Within an estimate of Eu²⁺'s light (r²SCAN+U ΔSCF and a learned potential's force constants, scaled to measurement), strontium chloride phosphate (P6$_{3}$/m) is found to have an estimated energy of Eu²⁺'s 5d-4f emission of 2.60 eV.